At the DFT (PBEsol) level, SrFeNO2 (space group P4/mmm) shows a crystal density of 5.732 g cm⁻³, an average nearest-neighbor distance of 2.026 angstrom, a lattice parameter along the a axis of 3.934 angstrom, a c-axis lattice parameter of 3.546 angstrom and an avg. NN distance at the N site (2 neighbors) of 1.773 angstrom.
According to r2SCAN meta-GGA, GeSi3C3Sn (space group R3m) has a density of states within about 0.2 eV of the Fermi energy of 0.210 states/eV per atom.
At the DFT (PBE) level, orthorhombic-I HfO2 (space group Pbca) (remark: doubtful: it includes the strain energy of another functional's geometry) shows an E$_{form}$ of -3.44 eV/atom. Experimentally, HfO2 (phase not stated) has a formation enthalpy of -271.1 kcal/mol, or -3.919 eV/atom (298 K).
At the DFT (PBEsol) level, Ge$_{2}$BiSbS$_{5}$ (space group Cm) (-1.5% uniaxial strain along [001]) shows a cell volume per atom of 22.9 Å³ per atom.
According to PBE0@PBE, antimony trioxide (space group P$\bar{3}$m1) (at 3 GPa) has a calculated E$_{g}$ (direct) of 2.152 eV. As measured, Sb2O3 (Pccn) at ambient pressure has a band gap of 3.32 eV (powder, UV-Vis diffuse reflectance).
At the DFT (PBE) level, BeSm3CrS7 (space group P63) shows a lattice parameter along the a axis of 9.760 angstrom and a c-axis lattice parameter of 6.054 angstrom.
At the DFT (PBE) level, MnFeC2O6 (space group R-3) shows a lattice parameter along the a axis of 4.762 angstrom, a c-axis lattice parameter of 15.60 angstrom, a crystal density of 3.752 g cm⁻³, an average nearest-neighbor distance of 1.475 angstrom, a shortest O–neighbor distance in the first coordination shell of 1.298 angstrom and a maximum first-shell O–neighbour separation r$_{max}$ of 1.298 angstrom.
At the DFT (PBEsol) level, Zn$_{3}$SeTe$_{2}$ (space group P3m1) shows a m$_{h}$* (harmonic average over directions) of 0.185 m0.
At the GLLB-SC level, a sheet of WMoO6 (+1% biaxial strain in its plane) shows an effective mass of electrons of 0.68 m0.
According to DFT (PBEsol), monoclinic InGaO$_{3}$ (+1.6% biaxial strain in the (001) plane) has a calculated E$_{g}$ (direct) of 1.414 eV. As measured, unstrained InGaO3 (β-Ga2O3 type, C2/m) has a band gap of 3.3 eV (approximate).
At the r2SCAN meta-GGA level, Ti3MoSi3Ge (space group Pmm2) (+2.4% biaxial strain in the (100) plane) shows a density of states within about 0.2 eV of the Fermi energy of 0.541 states/eV per atom and a mean in-plane stress (negative in compression) of 4.420 GPa.
According to DFT (PBE), GeSiO$_{4}$ (space group Cmmm) (-2% uniaxial strain along [100]) has a total (electronic + ionic) dielectric constant of 13.0.